Experimentally, Fe (phase not stated) has a Debye temperature of 470 K (mostly from low-temperature calorimetry). Calculations on fcc Fe [Fm$\bar{3}$m, cubic] with DFT (PBE) (remark: not the ground state) yield a Debye temperature Θ$_D$ from the average sound velocity of 599.0 K. Measurements on SnSe2 (1T, CdI2-type, P-3m1) find a Debye temperature of 180 K (powder, calorimetric, low-temperature heat capacity). Calculations on tetragonal SnSe$_2$ [I$\bar{4}$2d, tetragonal] with DFT (PBE) yield a Debye temperature Θ$_D$ from the average sound velocity of 118.9 K. With DFT (PBEsol), we obtain for NaAgCl2 [P4/mmm] a Debye temperature Θ$_D$ from the average sound velocity of 218.7 K. With DFT (PBEsol), we obtain for monoclinic ordered InP$_{0.5}$As$_{0.25}$Sb$_{0.25}$ [Cm, monoclinic] (remark: doubtful) a Debye temperature Θ$_D$ from the average sound velocity of 246.2 K. With DFT (PBEsol), we obtain for tetragonal ZrZn$_2$Al [P4/mmm, tetragonal] (with the lattice vectors of ZrZn$_2$Ga) a Debye temperature Θ$_D$ from the average sound velocity of 451.1 K. Calculations on tetragonal TiAlC$_2$ [P4/mmm, tetragonal] with r2SCAN meta-GGA yield a Debye temperature Θ$_D$ from the average sound velocity of 829.0 K. In experiments on Ni (Fm-3m), the Debye temperature is 450 K (calorimetric, low-temperature limit). With SevenNet-0 (machine-learned potential), we obtain for hcp Ni a Debye temperature Θ$_D$ from the average sound velocity of 464.6 K. Experiment gives SiC (phase not stated) a Debye temperature of 1200 K (298 K). With PET-OMat-S (machine-learned potential), we obtain for orthorhombic SiC [I2$_1$2$_1$2$_1$, orthorhombic] a Debye temperature Θ$_D$ from the average sound velocity of 899.5 K. With PET-OMat-S+D3(BJ) (machine-learned potential), we obtain for In3P2As [Imm2] a Debye temperature Θ$_D$ from the average sound velocity of 267.2 K. Calculations on orthorhombic ordered Mg$_{0.75}$Zn$_{0.25}$O [Cmmm, orthorhombic] with rigid-ion Morse (force field) yield a Debye temperature Θ$_D$ from the average sound velocity of 754.3 K. Calculations on monoclinic ordered In$_{0.4}$Ga$_{0.6}$Sb [C2, monoclinic] with DFT (PBE) yield a Debye temperature Θ$_D$ from the average sound velocity of 220.7 K. Calculations on cubic HfMn [Pm$\bar{3}$m, cubic] with DFT (PBE) yield a Debye temperature Θ$_D$ from the average sound velocity of 306.1 K.